First-principles data

| formula | space group | system | experiment | method | computed E_g (direct) [eV] |
|---|---|---|---|---|---|
| B1 LiCl | - | - | band gap 9.4 eV (NaCl structure) | GW (G0W0 from PBE) | 9.052 |
| zinc-blende SiGe | F-43m, no. 216 | at p = 4 GPa | - | DFT (PBEsol) | 2.038 |
| PbCdSSe | Pmm2, no. 25 | with the lattice vectors of PbZnSSe | - | HSE06 hybrid DFT | 1.932 |
| Y4MgZnS8 | F-43m | +1.5% uniaxial strain along [111] | - | HSE06@PBE | 2.166 |
| Pb2TiSnO6 | Pmm2, no. 25 | +1.5% (001) biaxial strain, out-of-plane dimension fixed | - | HSE06 hybrid DFT | 3.226 |
| InAlN2 | P3m1, no. 156 | - | Al0.5In0.5N (alloy, wurtzite, P63mc): optical gap 2.56 eV (film, sputtered on sapphire, degenerate n-type 10^20-10^21 cm-3, Burstein-Moss shifted) | PW91 | 1.003 |
| AlBN2 | P3m1, no. 156 | +3% equibiaxial strain in (0001) | - | HSE06@PBE | 5.986 |
| emplectite (CuBiS2) | - | - | band gap 1.65 eV | HSE03 | 1.217 |
| WMoO4 | Cm, no. 8 | - | - | LDA (VWN) | 1.329 |
| SnO2 | P3121, no. 152 | - | SnO2 (P42/mnm): band gap 3.6 eV (n-type) | HSE06 hybrid DFT | 3.487 |
| Ba3HfTi2O9 | Pmm2, no. 25 | [010] axis strained by +1.6%, remaining dimensions unchanged | - | DFT (PBE) | 2.498 |
| Na2H6SnSe6 | - | freestanding sheet | - | HSE06@PBE | 2.909 |
| Y4Ga3AlN8 | P-4, no. 81 | - | - | PBE0@PBE | 3.707 |
| ferroelectric orthorhombic ZrO2 | - | uniaxially strained by +1.2% along [100] | unstrained ZrO2 (monoclinic, P21/c): smallest direct gap 5.3 eV (electron energy loss spectroscopy) | DFT-LDA | 3.938 |
| antifluorite K2O | - | uniaxially strained by -1.6% along [111] | - | PBE0@PBE | 4.575 |
| Cs2Ni3P2Br2 | Fmm2, no. 42 | at p = 2 GPa | - | DFT (PBE) | 1.350 |